{"formula": "C2SiTi", "sg": "P63mc, No. 186", "case": "+3% biaxial strain parallel to (0001)", "xc": "PBEsol", "a-axis lattice constant [angstrom]": 3.264, "unit cell dimension c [angstrom]": 10.46, "volumetric mass density [g/cm³]": 3.442, "avg. NN distance r_NN [angstrom]": 1.946, "min. C–1NN distance [angstrom]": 1.901, "maximum first-shell bond length around carbon [angstrom]": 2.051}
{"formula": "Al5InN6 (aluminum indium nitride)", "sg": "P31m, No. 157", "xc": "r²SCAN", "remark": "without LO-TO splitting", "highest phonon wavenumber at q = 0 (without LO–TO splitting) [cm^-1]": 775}
{"formula": "Ti4PdPt3Sn4 intermetallic", "sg": "P-43m, No. 215", "case": "strained +6.75% in shear between [110] and [001]", "xc": "r²SCAN", "electron band mass [m₀]": 1.38}
{"formula": "NaNbO3", "sg": "R3c", "xc": "PBE", "a-axis lattice constant [angstrom]": 5.553, "unit cell dimension c [angstrom]": 13.91, "volumetric mass density [g/cm³]": 4.395, "avg. NN distance r_NN [angstrom]": 2.005, "minimum distance from Nb to any other atom [angstrom]": 1.893, "measured": "a = 5.481, c = 13.685 Å (12 K, neutron powder diffraction); NaNbO3 (orthorhombic, Pbcm): density 4.55 g/cm³"}
{"formula": "Hf7V", "sg": "P-6m2", "case": "+1% biaxial strain in the (0001) plane", "xc": "PBEsol", "remark": "doubtful", "elastic strain energy [meV per atom]": 2.388, "average of the two in-plane principal stresses (tension taken as positive) [GPa]": 1.742}
{"formula": "GeScSiW", "sg": "Pmc21, No. 26", "xc": "SevenNet-l3i5 (machine-learned potential)", "remark": "doubtful: it relaxed to a cell whose proportions differ from the given one's by over 8%", "Voigt–Reuss–Hill shear modulus [GPa]": 52.10, "isotropic Young's modulus in the Voigt–Reuss–Hill (VRH) scheme [GPa]": 141.0}
{"formula": "epsilon-NTa", "sg": "P-62m, No. 189", "case": "+0.75% biaxial strain parallel to (10-10)", "xc": "r²SCAN", "mean atomic volume [Å3/atom]": 11.5, "measured": "unstrained NTa (P-62m): volume 11.34 Å³/atom (diffraction)"}
{"formula": "HfZr2TiO8", "sg": "Amm2", "xc": "PBE", "a-axis lattice constant [angstrom]": 3.569, "cell length b [angstrom]": 7.112, "unit cell dimension c [angstrom]": 10.55, "volumetric mass density [g/cm³]": 6.654, "avg. NN distance r_NN [angstrom]": 2.008}
{"formula": "Fe2Ni3 intermetallic", "sg": "R-3m, No. 166", "case": "+1.5% biaxial strain parallel to (0001)", "xc": "r²SCAN+rVV10", "DOS within ~0.2 eV of E_F [states/eV per atom]": 0.993, "degree of spin polarisation around E_F [%]": -72.71, "maximum site-projected spin moment [Bohr magnetons]": 2.810}
{"formula": "PtIn2", "sg": "Fm-3m", "case": "+2% biaxial strain in the (001) plane", "xc": "r²SCAN", "mean atomic volume [Å3/atom]": 22.3, "measured": "unstrained PtIn2 (Fm-3m): volume 21.37 Å³/atom (diffraction)"}
{"formula": "ordered W0.5Mo0.5O3", "sg": "Imma, No. 74", "case": "under 3 GPa", "xc": "HSE06@PBE", "calculated direct gap E_g,dir [eV]": 1.815}
{"formula": "ordered Ba0.5Sr0.5Hf0.5Zr0.5O3", "sg": "Pmmm, No. 47", "xc": "HSE06", "calculated band-gap energy [eV]": 4.90}
{"formula": "ordered Sn0.75Ge0.25O2", "sg": "Immm, No. 71", "xc": "rigid-ion Morse (force field)", "mean atomic volume [Å3/atom]": 11.3}
{"formula": "Bi4As", "sg": "I4/mmm", "xc": "PBE+rVV10L", "DOS within ~0.2 eV of E_F [states/eV per atom]": 0.651}
{"formula": "MoSSe", "case": "sheet, +1% biaxial strain in its plane", "xc": "PBE+SOC", "calculated direct gap E_g,dir [eV]": 1.375}
{"formula": "ordered Ge0.75Sn0.25", "sg": "P63mc, No. 186", "xc": "PBEsol", "volumetric mass density [g/cm³]": 5.436, "avg. NN distance r_NN [angstrom]": 2.505, "a-axis lattice constant [angstrom]": 4.166, "unit cell dimension c [angstrom]": 13.68, "mean Sn-site bond distance (CN = 4) [angstrom]": 2.609}
{"formula": "Ba2HgFeS4 (barium mercury iron sulfide)", "sg": "P4/mmm, No. 123", "case": "-0.5% biaxial strain parallel to (110)", "xc": "SevenNet-l3i5 (machine-learned potential)", "elastic strain energy [meV per atom]": 0.374, "average of the two in-plane principal stresses (tension taken as positive) [GPa]": -0.405}
{"formula": "Ag2CrO4 (silver chromium oxide)", "sg": "Cmcm, No. 63", "xc": "MACE-MPA-0 (machine-learned potential)", "mean atomic volume [Å3/atom]": 14.9, "measured": "Ag2CrO4 (Pnma): volume 13.99 Å³/atom (diffraction)"}
{"formula": "Al2B3GaN6", "sg": "Cm, No. 8", "case": "+0.75% [010] uniaxial strain", "xc": "PBE+D3(BJ)", "electron band mass [m₀]": 0.58}
{"formula": "GeNi4Pt", "sg": "P-6m2, No. 187", "xc": "r²SCAN", "mean atomic volume [Å3/atom]": 12.1}
{"formula": "BaAl2SnO6 (barium aluminum tin oxide)", "sg": "R32, No. 155", "xc": "WC", "remark": "doubtful: the gap is so narrow that the bands may be inverted", "electron band mass [m₀]": 0.18}
{"formula": "PdAl intermetallic", "sg": "R-3m, No. 166", "case": "fixed AuAl cell", "xc": "PBEsol", "Debye temperature (elastic) [K]": 270.4}
{"formula": "Sr2NbTiO6", "sg": "P4/mmm", "case": "at 4 GPa", "xc": "PBEsol", "mean atomic volume [Å3/atom]": 12.2}
{"formula": "GeMoSi", "sg": "Cmmm, No. 65", "case": "+1.2% [001] uniaxial strain", "xc": "PBE", "DOS within ~0.2 eV of E_F [states/eV per atom]": 0.140, "elastic strain energy [meV per atom]": 2.290, "stress along the uniaxial loading direction (positive for tension) [GPa]": 4.349}